Simulation summary

Q: What does HSE06@PBE give for a slab model of the (001) surface of LiF (lithium fluoride) (about 10 Å thick)?
A: The calculated band gap is 8.73 eV.

Q: What does DFT-PBE give for an isolated sheet of SnBiSbTe4 in R3m (1 layer) (remark: doubtful)?
A: The electron affinity is 4.27 eV.

Q: What does PBEsol+D3 give for the CsCl-type rubidium chloride(110) surface (13.7 Å film)?
A: The ionization energy is 5.12 eV.

Q: What does PBE+D3(BJ) give for Bi2Te3 (dibismuth tritelluride) in R-3m?
A: The volume is 33.6 Å³/atom.
As measured, it has a volume of 33.87 Å³/atom (diffraction).